{"formula": "NaO2Yb", "sg": "No. 166", "xc": "PET-OMat-S (machine-learned potential)", "mean atomic volume [Å³/atom]": 13.5}
{"formula": "La2STe2", "sg": "No. 166", "case": "+3% (0001) biaxial strain", "xc": "r2SCAN+D3(BJ)", "mean atomic volume [Å³/atom]": 36.5}
{"formula": "Cd2Se3Sn2Te", "sg": "No. 12", "case": "at 1.5 GPa", "xc": "PET-OMat-S+D3(BJ) (machine-learned potential)", "mean atomic volume [Å³/atom]": 25.1}
{"formula": "Al2GaMn", "sg": "No. 194", "case": "AFM ↑↑↓↓", "xc": "PBEsol", "mean atomic volume [Å³/atom]": 14.5}
{"formula": "CH5NO2", "sg": "Pc", "xc": "vdW-DF2", "mean atomic volume [Å³/atom]": 9.0}
{"formula": "Au2BiSn", "sg": "No. 156", "xc": "SevenNet-l3i5 (machine-learned potential)", "mean atomic volume [Å³/atom]": 25.2}
{"formula": "AlNbW2", "sg": "No. 123", "case": "P4/mmm configuration, 67% heteroatomic pairs", "xc": "r2SCAN", "mean atomic volume [Å³/atom]": 16.1}
{"formula": "TiCr2NbO8", "sg": "C222", "case": "at 6 GPa", "xc": "MACE-MPA-0 (machine-learned potential)", "mean atomic volume [Å³/atom]": 11.6}
{"formula": "BeSe3SnZn", "sg": "No. 156", "xc": "PBEsol", "mean atomic volume [Å³/atom]": 23.7}
{"formula": "Ba6Bi3N2", "sg": "I4/mmm", "case": "+2% uniaxial strain along [110]", "xc": "r2SCAN", "mean atomic volume [Å³/atom]": 38.1}
{"formula": "Al4Co5NiTi2", "sg": "No. 139", "xc": "PBEsol", "mean atomic volume [Å³/atom]": 11.8}
{"formula": "Au2InBi2", "sg": "P63/mmc", "case": "at 4 GPa", "xc": "MS-B86bl", "mean atomic volume [Å³/atom]": 24.7}
{"formula": "Ge2SbSeTe2", "sg": "No. 6", "xc": "optB88-vdW", "mean atomic volume [Å³/atom]": 30.9}
{"formula": "C11b AlCr2", "sg": "No. 139", "case": "uniaxial strain ∥ [001]: +1%", "xc": "PET-OMat-S (machine-learned potential)", "mean atomic volume [Å³/atom]": 12.9}
{"formula": "Zr5Al4", "sg": "P63/mcm", "xc": "PBEsol", "mean atomic volume [Å³/atom]": 19.3}
{"formula": "AsNiZn", "sg": "No. 216", "xc": "PET-OMat-S (machine-learned potential)", "mean atomic volume [Å³/atom]": 15.3}
{"formula": "I6SnSr2", "sg": "No. 166", "case": "at 2 GPa", "xc": "rev-vdW-DF2", "mean atomic volume [Å³/atom]": 39.2}
{"formula": "ScHSSe", "sg": "Cmc21", "case": "+2% biaxial strain in the (010) plane", "xc": "PET-MAD-S 1.6+D3(BJ) (machine-learned potential)", "mean atomic volume [Å³/atom]": 22.2}
{"formula": "PtSeTe", "sg": "No. 164", "xc": "r2SCAN+D3(BJ)", "mean atomic volume [Å³/atom]": 22.7}
{"formula": "Al2Ca3P4", "sg": "No. 15", "xc": "r2SCAN", "mean atomic volume [Å³/atom]": 22.3}
{"formula": "GaIn3SSe3", "sg": "No. 8", "case": "-2% (100) biaxial strain", "xc": "MACE-MPA-0+D3(BJ) (machine-learned potential)", "mean atomic volume [Å³/atom]": 27.2}
{"formula": "Mn3Si", "sg": "Pm-3n", "xc": "r2SCAN", "remark": "doubtful", "mean atomic volume [Å³/atom]": 11.3, "measured": "Mn3Si (Fm-3m): volume = 11.71 Å³/atom (diffraction)"}
{"formula": "Al3Cu2", "sg": "No. 164", "case": "uniaxial strain ∥ [1-100]: +0.8%", "xc": "PET-OMAD-S (machine-learned potential)", "mean atomic volume [Å³/atom]": 14.5}
{"formula": "AlHfS2", "sg": "No. 166", "xc": "PBEsol", "mean atomic volume [Å³/atom]": 19.8}
{"formula": "CaCdGa3", "sg": "No. 119", "xc": "PET-MAD-S 1.6 (machine-learned potential)", "mean atomic volume [Å³/atom]": 20.9}
{"formula": "PbPt6Ta", "sg": "No. 123", "xc": "HSE06", "mean atomic volume [Å³/atom]": 16.3}
{"formula": "Kr", "sg": "No. 194", "xc": "vdW-DF3-opt1", "mean atomic volume [Å³/atom]": 42.3}
{"formula": "Ni3PtS6", "sg": "No. 146", "xc": "r2SCAN", "mean atomic volume [Å³/atom]": 15.5}
{"formula": "CuV7", "sg": "No. 139", "xc": "PET-OMat-S (machine-learned potential)", "mean atomic volume [Å³/atom]": 13.3}
{"formula": "CaTi2In4", "sg": "I4/mmm", "xc": "LDA", "mean atomic volume [Å³/atom]": 20.6}
{"formula": "C2PbSnTi4", "sg": "No. 10", "xc": "r2SCAN+SOC", "mean atomic volume [Å³/atom]": 15.4}
{"formula": "CuPd2Ta", "sg": "No. 123", "xc": "r2SCAN", "mean atomic volume [Å³/atom]": 14.7}